Simulation summary

According to PBE+D3(BJ), ordered NbW₀.₅Mo₀.₅S₄ [P3m1] (remark: doubtful) has an electronic density of states near the Fermi level (within about 0.4 eV) of 0.349 states/eV per atom.
At the DFT (PBEsol) level, Sr₄GeBr₄ [P4̄3m] shows a ΔHf of -1.50 eV/atom.
According to DFT (PBE), ordered Cd₀.₆₂₅Hg₀.₃₇₅S₀.₈₇₅Se₀.₁₂₅ [R3m] (+4.5% axial strain in the [0001] direction) has an a-axis lattice constant of 4.183 Å, a unit-cell parameter c of 86.79 Å, a volumetric mass density of 5.558 g/cm³, an avg. NN distance rNN of 2.603 Å, a minimum first-shell distance around S of 2.589 Å and a longest center-to-vertex distance in the S coordination polyhedron of 2.633 Å.
According to PBE+D3(BJ), the tungsten sulfide WS₂ [P6₃/mmc] (+3% axial strain in the [112̄0] direction) has a lowest optical phonon frequency at Γ (imaginary shown as negative) of 27.35 cm⁻¹, an orientationally averaged electronic relative permittivity εr,∞ of 11.81 and a mean long-wavelength refractive index of 3.437. Experiment gives unstrained WS2 (3R, R3m) an electronic permittivity of 6.8 (along c, from reflectance at 0.83 um, at liquid-nitrogen temperature). Experiment gives unstrained WS2 (layered, uniaxial, P63/mmc) a refractive index of 2.44 (at 1550 nm, along c, spectroscopic ellipsometry).
According to DFT (PBE), the yttrium scandium aluminum nitride YScAlN₃ [P3m1] has a hole eff. mass (directional harmonic avg.) of 0.427 m_e, a GH of 117.6 GPa, a Hill-averaged Young's modulus of 292.4 GPa, an elastic tensor component C11 of 353.3 GPa and an elastic tensor component C12 of 119.5 GPa.
At the DFT (PBE) level, the lithium indium oxide LiInO₂ [Cmmm] shows a compression modulus of 69 GPa.
According to DFT (PBEsol), Cd2BeS2Se [Imm2] has a ΔHf of -0.70 eV/atom.
At the DFT (PBEsol) level, CsTiSSe [Pmm2] (remark: doubtful: it includes the strain energy of another functional's geometry) shows a ΔHf of -1.01 eV/atom.
At the DFT (PBE) level, ordered ZnS₀.₅Se₀.₅ [R3m] (remark: doubtful) shows a static dielectric constant ε0 of 10.1.
At the r2SCAN meta-GGA level, CaF2 [P42/mnm] (remark: doubtful: it includes the strain energy of another functional's geometry) shows a total-energy difference E − E_Pnma of 46.54 meV per atom.
According to DFT (PBEsol), a 2D form of ordered GaSe₀.₅S₀.₅ (biaxially strained in plane by +3%) has an avg. NN distance rNN of 2.432 Å, a thickness t measured between outermost atomic centres of 4.621 Å, a minimum first-shell distance around Ga of 2.402 Å and a longest center-to-vertex distance in the Ga coordination polyhedron of 2.476 Å.
At the HSE06 hybrid DFT level, a 2D form of manganese bismuth telluride MnBi₂Te₄ shows a net magnetic moment μ of 0.71 μB per atom.